Calculated properties

Task: estimate the r2SCAN meta-GGA result for MoNa3O4 (I-42m) (on the lattice of Na3CrO4).
Answer: max. atomic spin moment ms 0.715 μ_B

Task: estimate the HSE06 hybrid DFT result for Gd2CN2O2 (P-3m1) (-0.75% biaxial strain in the (0001) plane).
Answer: max. atomic spin moment ms 6.920 μ_B

Task: estimate the DFT (PBEsol) result for Cl6FeTl (R-3) (spins up-up-down).
Answer: max. atomic spin moment ms 3.716 μ_B and energy referenced to the calculation started from parallel spins -39.52 meV per Fe atom

Q: What does DFT (PBEsol) give for MoRb4S4 (P-43m) (+3.6% shear strain between [110] and [001])?
A: The max. atomic spin moment ms is 1.339 μ_B, the E(ε) − E(0) is 0.862 meV atom⁻¹ and the shear stress τ is 0.243 GPa.

Task: estimate the HSE06 hybrid DFT result for Mn3Se2Sn2 (R-3m) (spins ferromagnetic).
Answer: max. atomic spin moment ms 3.490 μ_B

Q: What does sX-LDA give for GdAlH6 (R-3m)?
A: The max. atomic spin moment ms is 6.885 μ_B.

Task: estimate the TASK result for MnO4Zn3 (Pmmm).
Answer: max. atomic spin moment ms 4.495 μ_B

Task: estimate the PBEsol+U+SOC result for K2MnGeF6 (R-3) (-2% biaxial strain in the (0001) plane).
Answer: max. atomic spin moment ms 4.690 μ_B and maximum absolute site-resolved orbital moment m_orb 0.002 μ_B

Q: What does r2SCAN meta-GGA give for MnO3Pb2 (P-3m1)?
A: The max. atomic spin moment ms is 3.894 μ_B.

Q: What does optB88-vdW+SOC give for Co2Ir2NiAg (Amm2) (spins parallel)?
A: The max. atomic spin moment ms is 1.415 μ_B and the maximum absolute site-resolved orbital moment m_orb is 0.132 μ_B.

Task: estimate the r2SCAN meta-GGA result for B4Co2Mn (Immm) (spins up-down-up-down).
Answer: max. atomic spin moment ms 2.137 μ_B

Task: estimate the DFT-LDA result for B2F8V (C2/m).
Answer: max. atomic spin moment ms 2.799 μ_B

Experiment gives FeO6Pb2Ta (alloy, R3m) an ordered moment of 3.08 μB (for Fe, 10 K, neutron powder diffraction).
Task: estimate the r2SCAN meta-GGA result for FeO6Pb2Ta (Pmm2) (remark: not the ground state).
Answer: max. atomic spin moment ms 4.123 μ_B

Q: What does HSE06+SOC give for C14H24N2NiO15P4 (C2/c)?
A: The max. atomic spin moment ms is 1.723 μ_B and the maximum absolute site-resolved orbital moment m_orb is 0.152 μ_B.

Task: estimate the HSE06 hybrid DFT result for Cr2OTeI2 (Pmmn) (at 1 GPa).
Answer: max. atomic spin moment ms 2.833 μ_B

Task: estimate the r2SCAN meta-GGA result for MnPPd (Pmmn) (spins up-up-down-down).
Answer: max. atomic spin moment ms 2.233 μ_B

Experimentally, unstrained Mn3O6W (Ni3TeO6-type, R3) has an ordered moment of 4.4 μB (for Mn, 5 K, neutron powder diffraction).
Task: estimate the DFT-LDA result for Mn3O6W (R-3) (-0.5% uniaxial strain along [11-20]) (remark: not the ground state).
Answer: max. atomic spin moment ms 4.256 μ_B

Experiment gives Cr2O3 (R-3c) an ordered moment of 2.76 μB (for Cr, extrapolated to 0 K).
Task: estimate the HISS result for Cr2O3 (Immm) (spins up-up-down).
Answer: max. atomic spin moment ms 2.445 μ_B and energy relative to the ferromagnetically initialized state -20.22 meV per Cr atom

Q: What does PBE+U give for Cs3F9Fe2Ni (C2)?
A: The max. atomic spin moment ms is 3.770 μ_B.

Q: What does PBEsol+SOC give for LiO6RuY2 (C2/m)?
A: The max. atomic spin moment ms is 1.918 μ_B and the maximum absolute site-resolved orbital moment m_orb is 0.028 μ_B.

Task: estimate the r2SCAN meta-GGA result for HoCsSe2 (R-3m).
Answer: max. atomic spin moment ms 3.845 μ_B

Task: estimate the HSE03 result for Hf4S8Te2V (P3m1).
Answer: max. atomic spin moment ms 1.752 μ_B

Q: What does HSE06 hybrid DFT give for As2CuO6 (P-1)?
A: The max. atomic spin moment ms is 0.717 μ_B.

Q: What does r2SCAN-L give for AgCr3Se8 (C2/m) (spins alternating (010) planes)?
A: The max. atomic spin moment ms is 2.914 μ_B.